We ran HSE06 on Pb2ZnSe3 (Cc) and found that its crystallographic density D_x is 6.576 g cm⁻³, its mean nearest-neighbour (NN) spacing is 2.594 angstrom, its cell length a is 9.328 angstrom, its lattice parameter b is 12.61 angstrom, its c lattice constant is 7.052 angstrom and its lattice angle β of the conventional cell is 119.2 degrees. When MgCd2Se3 (P-3m1) is calculated with PBEsol+D3, the V/N is 21 Å^3/atom. When Zr2NiSb (Amm2) is calculated with LDA, the heat of formation is -0.6 eV/atom. When TeSe2 (C2) (-0.75% biaxial strain in the (010) plane) is calculated with r2SCAN+D3(BJ) (remark: doubtful: two programs disagree under rev-vdW-DF2), the calculated minimum direct energy gap is 0.905 eV. When Pd3Rh (Pm-3m) (on the lattice of Pd3Ag) is calculated with rev-vdW-DF2, the electronic DOS in a window of about ±0.2 eV centered on the Fermi energy is 2.033 states/eV per atom. We ran PBEsol on La2Ni8PtSi (Immm) and found that its Debye temperature Θ_D from the average sound velocity is 358.6 K. When NaCu3O2 (P2) is calculated with PBEsol (remark: doubtful), the ε(0) is 12. In the lab, SrS (Fm-3m) shows a volume of 27.14 Å³/atom (diffraction). We ran AM05 on NaCl-type strontium sulphide and found that its V/N is 27 Å^3/atom. We ran HSE06 on ordered PbSnSeS0.5Te0.5 (Cm) (+2% biaxial strain in the (001) plane) (remark: doubtful: the cells may differ in a second way, such as a distortion that only some of them made, so their differences needn't come from the stated change) and found that its mean nearest-neighbour (NN) spacing is 2.898 angstrom. When VFeCoSn (F-43m) is calculated with PBEsol, the V/N is 13 Å^3/atom. When ZnCd3S4 (P63mc) is calculated with mBEEF (remark: doubtful: it includes the strain energy of another functional's geometry), the ΔE_mix vs. P63mc CdS and P63mc ZnS is 8.156 meV per atom. We ran LAK on ScLiSSe (R3m) and found that its calculated energy gap is 2.1 eV. We ran HSE06 on Pd5Hg (Cmmm) and found that its calculated energy gap is 0.0 eV. We ran rVV10 on Ba2BiSbO6 (C2/m) and found that its calculated minimum direct energy gap is 2.462 eV. When Hf4C2SiSn (P-6m2) is calculated with PET-OMAD-S (machine-learned potential), the heat of formation is -0.9 eV/atom. We ran HSE12s on Ta5Ni (C2/m) and found that its V/N is 17 Å^3/atom. As measured, NaCN (III) has a formation enthalpy of -21.46 kcal/mol. We ran vdW-DF-cx on low-temperature orthorhombic sodium cyanide (Pmmn) and found that its heat of formation is -0.3 eV/atom. When Li3PTeSe3 (Cm) is calculated with PBEsol, the average electron effective mass is 0.83 mₑ. When SrCu5 (F-43m) (on the lattice of SrAu5) is calculated with HSE06, the lowest Γ-point phonon frequency excluding acoustic modes (imaginary reported as negative) is -44.93 cm-1. We ran HSE06 on AgCuAl2 (P63mc) and found that its lowest Γ-point phonon frequency excluding acoustic modes (imaginary reported as negative) is 20.22 cm-1. When LaAuSe2 (Pnnm) (-4.5% biaxial strain in the (010) plane, other dimensions held) is calculated with r2SCAN+SOC, the E(ε) − E(0) is 35.69 meV per atom and the mean in-plane stress (negative in compression) is -4.882 GPa. We ran SevenNet-0 (machine-learned potential) on MoGeO2 (R-3m) (-2% uniaxial strain along [11-20]) and found that its V/N is 14 Å^3/atom. We ran PBEsol on scheelite-type SrMoO4 (I41/a) (-0.75% biaxial strain in the (001) plane) and found that its E(ε) − E(0) is 0.727 meV per atom and its mean in-plane stress (negative in compression) is -1.096 GPa. We ran PBEsol on Al2PAs (P-4m2) (remark: without LO-TO splitting) and found that its highest phonon wavenumber at q = 0 (without LO–TO splitting) is 414 cm-1. When SrAlAgSn2 (I-4m2) is calculated with PET-OMat-S (machine-learned potential), the heat of formation is -0.3 eV/atom. We ran MACE-MPA-0 (machine-learned potential) on Pd3Se2 (R32) and found that its lowest Γ-point phonon frequency excluding acoustic modes (imaginary reported as negative) is 83.70 cm-1. We ran HSE06 on SrCuIn2Ge (I4mm) and found that its V/N is 23 Å^3/atom. We ran PBEsol on LaNiGa5 (P4/mmm) and found that its lowest Γ-point phonon frequency excluding acoustic modes (imaginary reported as negative) is 50.28 cm-1. We ran r2SCAN on Ni10SiGe (P-1) (remark: doubtful) and found that its V/N is 11 Å^3/atom. When VMo2W3 (P4/mmm) (on the lattice of VNb2W3) is calculated with r2SCAN+SOC, the electronic DOS in a window of about ±0.2 eV centered on the Fermi energy is 0.445 states/eV per atom. We ran PET-MAD-S 1.6 (machine-learned potential) on Cs3NaS (Pm-3m) and found that its B_0 is 8 GPa. When Cu2MnSiSe4 (I-42m) is calculated with r2SCAN+rVV10, the maximum atom-resolved spin moment is 4.404 Bohr magnetons.